First-principles data

| compound | space group | case | theory | result | experiment |
|---|---|---|---|---|---|
| La5ScSb6 | C2/m, #12 | - | optB88-vdW | density of states within about 0.4 eV of the Fermi level 0.200 states/eV per atom | - |
| NiBi2O6 | P4_2/mnm, #136 | FM spin arrangement | WC | density of states within about 0.4 eV of the Fermi level 0.411 states/eV per atom; spin polarisation near the Fermi level -23.39 %; largest spin moment on one atom 1.482 μB | - |
| CuCo2Al3 | I4/mmm, #139 | - | mBEEF | density of states within about 0.4 eV of the Fermi level 0.467 states/eV per atom | - |
| WCu6Ti5 | Cmmm | - | r2SCAN | density of states within about 0.4 eV of the Fermi level 0.939 states/eV per atom | - |
| Co | Fm-3m | spins parallel | TM | density of states within about 0.4 eV of the Fermi level 0.989 states/eV per atom; spin polarisation near the Fermi level -72.76 %; largest spin moment on one atom 1.728 μB | Co (cubic close-packed (fcc), nanocrystalline, Fm-3m): ordered moment 1.8 μB (film, 21.6 nm, for Co, 300 K, SQUID magnetometry) |
| lacunar spinel Nb4GaS8 | - | at p = 8 GPa | WC | density of states within about 0.4 eV of the Fermi level 0.466 states/eV per atom | - |
| Co3RuNi4Si4 | P-1, #2 | (100) in-plane biaxial strain of -2% | PBEsol | density of states within about 0.4 eV of the Fermi level 0.757 states/eV per atom; energy relative to the unstrained cell 9.027 meV/atom; mean in-plane stress, positive in tension -6.644 GPa | - |
| MnAu5Al | P4/mmm, #123 | - | PBEsol+SOC | density of states within about 0.4 eV of the Fermi level 0.385 states/eV per atom; largest spin moment on one atom 4.070 μB; largest orbital moment on one atom, in size 0.025 μB | - |